First-principles data

- CuNa₄KO₂Se (P4/mmm), -1.5% uniaxial strain along [001]: PBEsol (remark: doubtful: two programs disagree under PBEsol) birefringence (extraordinary less ordinary index) 0.037
- Zn₃MgSe₂Te₂ (Cm): PBEsol lowest optical phonon at the zone centre (negative if imaginary) 44.17 cm⁻¹
- HgCaF₄ (P4/mmm): PBEsol volume 13.8 Å³/atom
- BiCuBaTe₃ (P2₁/m): PBEsol bulk modulus 33 GPa
- TaVGa2 (Amm2), +1.6% biaxial strain in the (001) plane: PBEsol (remark: without LO-TO splitting) highest zone-center phonon 301 cm-1
- Rb2ZnF6 (Fm-3m), on the lattice of Rb2HgF6: AM05 (remark: doubtful: a missing or small moment may come from starting with too little spin, or none) density of states within about 0.2 eV of the Fermi level 1.672 states/eV per atom
- Bi₂CeAg₃ (P-3m1): PET-OMat-S (machine-learned potential) volume 25.2 Å³/atom
- tungsten(IV) telluride (R3m): r2SCAN+rVV10 lattice constant a 3.549 Å, lattice constant c 21.50 Å, density 9.329 g/cm³, mean distance to the nearest neighbour 2.726 Å, shortest distance from W to its first shell of neighbours 2.726 Å, longest distance from W to its first shell of neighbours 2.727 Å [experimental value: WTe2 (orthorhombic, Pmn21): density 9.43 g/cm³ (298 K)]
- Cu₃NiZr₄ (P4/mmm): WC+SOC density of states within about 0.2 eV of the Fermi level 1.240 states/eV per atom
- Sn₇Pd₅ (I4mm): HSE06 density of states within about 0.4 eV of the Fermi level 0.298 states/eV per atom, shear modulus (Hill average) 34.81 GPa, Young's modulus (Hill average) 93.42 GPa, elastic constant C11 154.5 GPa, elastic constant C12 79.40 GPa, elastic constant C13 70.81 GPa
- CdCaBr₂ (R-3m): PBEsol electron effective mass 0.39 m_e
- AgAlTe2 (I-42d): PET-OMAD-S (machine-learned potential) volume 30.0 Å³/atom [experimental value: volume 29.31 Å³/atom (diffraction)]
- RbAgSe (P4/nmm): PBEsol formation energy -0.63 eV/atom
- ZrInAgSe₃ (P2₁/m): LDA (remark: doubtful: it includes the strain energy of another functional's geometry) formation energy -0.73 eV/atom
- β-cristobalite silicon(IV) oxide (I-42d), +2% uniaxial strain along [100]: Tersoff (force field) volume 16.1 Å³/atom [experimental value: unstrained SiO2 (P3221): volume 12.55 Å³/atom (diffraction)]
- ordered AgBr₀.₇₅I₀.₂₅ (I-42m): r2SCAN+D3(BJ)-ATM mean electronic relative permittivity 4.159, long-wavelength refractive index (mean over directions) 2.039
- CaAl2ZrO6 (R3): HSE06 calculated band gap 6.05 eV
- LaSnSiSb (Pmmm): LAK (remark: doubtful: it includes the strain energy of another functional's geometry) energy of mixing from LaSn2Sb and LaSi2Sb in the P4/mmm structure 22.05 meV/atom
- Pd2AuCu2 (C2/m): r2SCAN volume 14.1 Å³/atom
- Pd₂V₂C (R-3m): r2SCAN resistivity at 300 K 27.6 μΩ cm
- Sc₂SbBi (P6₃/mmc): vdW-DF3-opt1 volume 25.6 Å³/atom
- Sn₄CuPd₂ (R-3m), +1.6% biaxial strain in the (10-10) plane: LDA density of states within about 0.2 eV of the Fermi level 0.371 states/eV per atom, energy relative to the unstrained cell 3.792 meV/atom, mean in-plane stress, positive in tension 1.836 GPa
- MgNbTi₂ (P4/mmm), on the lattice of Ti2NbIn: optB88-vdW density of states within about 0.2 eV of the Fermi level 1.274 states/eV per atom, mean Fermi velocity 2.671 10⁵ m/s
- YScO2S (P4mm): PBEsol static dielectric constant 13.7